Calculated properties

1. Ag₂BaS₂ [I4₁/amd, No. 141]: r2SCAN+rVV10 atomic volume 26.1 Å3/atom; vs experiment: Ag2BaS2 (P-3m1): volume 23.97 Å³/atom (diffraction)